Computed values

CsRbAgInF6 [F-43m] / PET-MAD-S 1.6 (machine-learned potential) / minimum optical phonon frequency ω_min at the Γ point (imaginary modes negative): -39.67 cm-1
CuS [P42/mmc], at 5 GPa / PET-MAD-S 1.6 (machine-learned potential) / volume per atom: 16.7 Å³/atom; vs observed: CuS (P63/mmc) at ambient pressure: volume 17.01 Å³/atom (diffraction)
cubic KZnF3, uniaxial strain ε = -2.25% along [001] / GGA-PBEsol / volume per atom: 13.1 Å³/atom; vs observed: unstrained KZnF3 (Pm-3m): volume 13.29 Å³/atom (diffraction)
Zn2GaSc3O8 [Cm] / GGA-PBEsol / CBM effective mass: 0.38 m₀
PbSn4SeTe4 [I4/mmm] / GGA-PBEsol / volume per atom: 30.5 Å³/atom
Mn6InSb [P-6m2, hexagonal], spin-restricted / GGA-PBE / lattice parameter a: 5.459 Å / cell length c: 4.149 Å / calculated density: 8.778 g/cm^3 / avg. NN distance rNN: 2.481 Å
PbSb2O6-type NiSb2O6 / SevenNet-0 (machine-learned potential) / volume per atom: 11.8 Å³/atom
SrMgSe2 [R-3m], -2.25% biaxial strain in the (0001) plane / GGA-PBEsol / minimum optical phonon frequency ω_min at the Γ point (imaginary modes negative): 119.3 cm-1 / average electronic part of the relative permittivity: 6.204
ordered Sn0.75Ge0.25O2 [Cmmm, orthorhombic], uniaxial strain ε = -1% along [001] / GGA-PBE / CBM effective mass: 0.17 m₀
HfSnO2 [P321, trigonal], in the HfTiO2 lattice / LAK / calculated VBM–CBM gap: 0.00 eV
Al3SbAs2 [P3m1, trigonal] / r2SCAN meta-GGA / calculated direct band gap: 1.206 eV
GeCl2, sheet / GGA-PBEsol / VBM depth below vacuum: 6.86 eV
ordered AlP0.5Sb0.5 [P4/mmm, tetragonal] / GGA-PBE / N(E) within ~0.2 eV of EF: 0.528 states/eV per atom
Al3NPAs [P3m1, trigonal] / GGA-PBEsol / lattice parameter a: 3.661 Å / cell length c: 9.108 Å / calculated density: 3.155 g/cm^3 / avg. NN distance rNN: 2.153 Å / d_min(As–first shell): 2.360 Å / first-shell As bond distance (max.): 2.432 Å
In2Si2O7 [C2/m] / mBJ / calculated VBM–CBM gap: 4.81 eV
WHfCN [P4/mmm, tetragonal] / MS2 / volume per atom: 11.0 Å³/atom
CsCl-type VRu, +1% equibiaxial strain in (001) / SevenNet-l3i5 (machine-learned potential) / minimum optical phonon frequency ω_min at the Γ point (imaginary modes negative): 23.14 cm-1
GeBiSbTe4 [I-4m2, tetragonal] / PW91 / heat of formation: -0.02 eV/atom
Cu2InAlO4 [P-3m1, trigonal] / WC / calculated direct band gap: 1.232 eV
GaB5N6 [P-62m, hexagonal], -2.4% equibiaxial strain in (11-20) / rev-vdW-DF2 / calculated VBM–CBM gap: 3.82 eV
rock-salt TiC [Fm-3m] / GGA-PBEsol / volume per atom: 9.9 Å³/atom; vs observed: volume 10.13 Å³/atom (diffraction)
SrTl [Pm-3m, cubic] / PBEsol+D3(BJ) / volume per atom: 30.6 Å³/atom; vs observed: volume 32.58 Å³/atom (diffraction)
VWS4 [P21/c, monoclinic], at 5 gigapascals / GGA-PBE / calculated VBM–CBM gap: 0.00 eV
h-BN, uniaxial strain ε = -2.4% along [11-20] / GFN1-xTB (tight binding) / volume per atom: 9.1 Å³/atom; vs observed: unstrained BN (P63/mmc): volume 9.04 Å³/atom (diffraction)
HfZrTi2O8 [C2/m, monoclinic], uniaxial strain ε = -0.75% along [001] / CHGNet 0.3.0 (machine-learned potential) / volume per atom: 11.8 Å³/atom
ordered Ga0.5Al0.5N [Pmc21, orthorhombic] / PET-OMat-S (machine-learned potential) / volume per atom: 11.2 Å³/atom
cubic LaAlO3 / GGA-PBEsol / volume per atom: 10.7 Å³/atom; vs observed: volume 11.11 Å³/atom (diffraction)
BiSbS3 [Cm] / PBE+D3(BJ) / volume per atom: 24.6 Å³/atom
hcp Re / GGA-PBEsol / lattice parameter a: 2.751 Å / cell length c: 4.442 Å / calculated density: 21.24 g/cm^3 / avg. NN distance rNN: 2.731 Å / d_min(Re–first shell): 2.731 Å / first-shell Re bond distance (max.): 2.751 Å; vs observed: a = 2.761, c = 4.457 Å (hcp, 300 K), density 21010 kg/m³ (hcp)
Nb [Im-3m, cubic] / GGA-PBE / N(E) within ~0.2 eV of EF: 1.548 states/eV per atom / ⟨vF⟩: 5.509 10⁵ m/s
Hf2ZrTiO8 [C222], +0.5% biaxial strain in the (001) plane / PET-MAD-S 1.6+D3(BJ) (machine-learned potential) / elastic strain energy: 0.355 meV per atom / avg. in-plane stress (+ = tension): 0.874 GPa
Pd3Ni3Mn2N2 [P4mm, tetragonal], in the Pd3Ni3Zn2N2 lattice / r2SCAN meta-GGA / calculated VBM–CBM gap: 0.00 eV